DFT results

CdPbS2(10-10) surface [R-3m, #166] (film thickness 3.5 Å) was studied in PET-MAD-S 1.6 (machine-learned potential), where its E_surf equals 0.50 J/m².

face-centered cubic elemental rhodium(111) surface (film thickness 15.3 Å) was studied in GGA-PBEsol, where its E_surf equals 2.43 J/m².

Within LDA, N substituting for O (site 5 of 6) in ZrTiSi2O8 [Pm] (12.5% N) is found to have a cell spin magnetic moment of 1 μ_B and a maximum atom-resolved spin moment of 0.494 μ_B.

Within r²SCAN, Ge_{Al} (site 2 of 2) in Li3AlH6 (trilithium hexahydroaluminate) [R-3, #148] (1 of 4 replaced) is found to have a length of lattice vector a of 8.011 angstrom, a c lattice constant of 9.497 angstrom, a mean dopant–neighbour distance over the 6 closest atoms of 1.781 angstrom and a relative change in mean atomic volume of 2.614 %.

V_{Cu}^× in Cu4KS3 [P4/mmm, #123] (32-atom simulation cell, with respect to the elemental phases) was studied in GGA-PBEsol, where its E_f equals 0.38 eV.

Within PET-OMat-S+D3(BJ) (machine-learned potential), S_{I} in BiSeI (bismuth selenide iodide) [Pnma, #62] (1 of 8 replaced) is found to have a substitution energy of 1.39 eV.

RhRu(100) surface [C2, #5] (film thickness 12.6 Å) was studied in LDA, where its calculated band-gap energy equals 0.00 eV.

Within GGA-PBE, zincblende aluminium arsenide is found to have a volume per atom of 23.6 Å³ per atom. In experiments on it, the volume is 22.67 Å³/atom (diffraction).

Al4GaP5(100) surface [Imm2, #44] (film thickness 3.9 Å) was studied in MACE-MPA-0+D3(BJ) (machine-learned potential), where its E_surf equals 0.99 J/m².

Pb3Ba(0001) surface [R-3m, #166] (film thickness 22.6 Å) was studied in r²SCAN (remark: doubtful: it includes the strain energy of another functional's geometry), where its E_surf equals 0.38 J/m².

Se_{S}^× in MoWS2Se2 [P-6m2, #187] (24-atom simulation cell, with respect to the elemental phases) was studied in PBE+D3(BJ), where its E_f equals 0.56 eV.

L11 CuNi(11-20) surface (film thickness 6.3 Å) was studied in MEAM (force field), where its E_surf equals 1.66 J/m².